Compound & Space group & System & lab value & Functional & Remark & Calculated bandgap [eV] \\
\hline
ordered PbSe0.5Te0.5 & Pmn2_1, orthorhombic & at the lattice parameters of Sn2SeTe & unstrained PbSe0.5Te0.5 (alloy, Fm-3m): band gap 0.3 eV (300 K, optical gap) & rev-vdW-DF2 & doubtful: the gap is so narrow that the bands may be crossed or inverted & 0.11 \\